Formula	Space group	Case	Theory	Remark	Result	measured
K2V2Br5Cl	Amm2	-	r2SCAN meta-GGA	not the ground state	lowest optical phonon at the zone centre (negative if imaginary) -32.43 cm⁻¹	-
ordered In0.25Ga0.75P	Pm	P = 1.5 GPa	r2SCAN meta-GGA	without LO-TO splitting	top optical phonon 394 cm-1	-
NbIr	P4/mmm	uniaxial strain ε = -1% along [100]	GGA-PBEsol	-	volume 15 Å³/atom	unstrained NbIr (P4/mmm): volume = 15.68 Å³/atom (diffraction)
Cs2SrCaI2Br4	I4/mmm	lattice fixed to that of Cs2SrMnI2Br4	MACE-MPA-0 (machine-learned potential)	without LO-TO splitting	top optical phonon 227 cm-1	-
ThCr2Si2-type LaNi2As2	-	under biaxial strain of +1.5% in the (001) plane	HSEsol	-	lowest optical phonon at the zone centre (negative if imaginary) 20.57 cm⁻¹	-
fcc Ca	Fm-3m	-	r2SCAN meta-GGA	-	bulk modulus 18 GPa	bulk modulus = 17.6 GPa
NaLi2AgSr2S4	Cm	-	BEEF-vdW	-	volume 23 Å³/atom	-
PbSn4S5	R-3m	-	MACE-MPA-0 (machine-learned potential)	-	volume 26 Å³/atom	-
cubic HgTe	F-43m	P = 4 GPa	HISS	-	calculated band gap 0.5 eV	HgTe (zincblende, F-43m) at ambient pressure: band gap = 0.0 eV (298 K, zero-gap, direct)
AgSnGaF6	P312	-1% biaxial strain in the (11-20) plane	HSE06 hybrid DFT	-	calculated smallest direct gap 4.570 eV	-
SrMoF6	I4/m	uniaxial strain ε = +2% along [110]	MACE-MPA-0 (machine-learned potential)	-	volume 22 Å³/atom	-
ordered ZnSe0.5Te0.5	P3m1	-	r2SCAN+D4	-	mean electron mass 0.13 m_e	-
KH3N3C3O3Cl	R3m	-	HSE06 hybrid DFT	-	calculated band gap 6.2 eV	-
TaNiCuAl	F-43m	-	SCAN	-	density of states within about 0.2 eV of the Fermi level 0.422 states/eV per atom; mean Fermi velocity 4.869 10⁵ m/s	-
LaPdSb	F-43m	-	rSCAN	-	energy of formation -1.2 eV/atom	-
Lu4InGaN6	P2/m	-	PET-OMat-S (machine-learned potential)	without LO-TO splitting	top optical phonon 594 cm-1	-
HfMoSn2S8	C2/m	P = 1 GPa	GGA-PBEsol	-	volume 22 Å³/atom	-
Ba2IrCu	R3m	at 2 GPa	SOGGA11	-	volume 35 Å³/atom	-
Y2SbSe	R-3m	-	mBEEF	-	volume 27 Å³/atom	-
H2I3	Fdd2	-	r2SCAN+D3(BJ)	-	volume 30 Å³/atom	-
Hf2ZrTi6CN2	Cm	-	PET-OMat-S (machine-learned potential)	-	shear modulus (Hill average) 70.04 GPa; Young's modulus (Hill average) 178.7 GPa; highest zone-centre vibration of the computed cell 645.6 cm⁻¹; energy of mixing from Zr3Ti6CN2 and Hf3Ti6CN2 in the C2/m structure 0.945 meV/atom; Poisson's ratio (Hill average) 0.276; longitudinal speed of sound in a polycrystal 5.667 km/s	-
Sc4AuCu3	P4/mmm	-	PET-MAD-S 1.6 (machine-learned potential)	without LO-TO splitting	top optical phonon 233 cm-1	-
MoRu4Co	R3	under biaxial strain of +0.8% in the (0001) plane	r2SCAN meta-GGA	without LO-TO splitting	top optical phonon 244 cm-1	-
FeGe2	Fmmm	-	optB86b-vdW+SOC	-	largest spin moment on one atom 1.261 μB; largest orbital moment on one atom, in size 0.024 μB	FeGe2 (I4/mcm): ordered moment = 1.2 μB (for Fe)
ordered ScTe0.5S0.5	P6_3/mmc	-	r2SCAN meta-GGA	doubtful	resistivity from phonons at 300 K (in the basal plane) 30.35 μΩ cm; resistivity from phonons at 300 K (along c) 71.26 μΩ cm; electron-phonon coupling constant λ 0.111; electrons' mean free path at 300 K 13.05 nm	-
Zr2Sn3S10	P-3m1	-	r2SCAN+rVV10	doubtful: it includes the strain energy of another functional's geometry	energy of formation -1.1 eV/atom	-
SrAcInO4	I4mm	-	HLE16	-	mean electronic relative permittivity 3.719; long-wavelength refractive index (mean over directions) 1.929; birefringence (extraordinary less ordinary index) 0.059	-
K2Ba2BiSb	P-4m2	-	r2SCAN+D3(BJ)-ATM	-	volume 47 Å³/atom	-
ε-TiO	-	-	PET-MAD-S 1.6 (machine-learned potential)	without LO-TO splitting	top optical phonon 591 cm-1	-
TiNbAl2	P4/mmm	-	GGA-PBEsol	-	energy of formation -0.4 eV/atom	-
YSc3Cu4Si4	C2/m	-	GGA-PBEsol	-	density of states within about 0.4 eV of the Fermi level 0.464 states/eV per atom; shear modulus (Hill average) 62.34 GPa; Young's modulus (Hill average) 157.6 GPa; highest zone-centre vibration of the computed cell 371.9 cm⁻¹; Poisson's ratio (Hill average) 0.264; longitudinal speed of sound in a polycrystal 6.186 km/s	-
Ni5GeSn	P4/mmm	-	AM05	-	density of states within about 0.2 eV of the Fermi level 0.503 states/eV per atom	-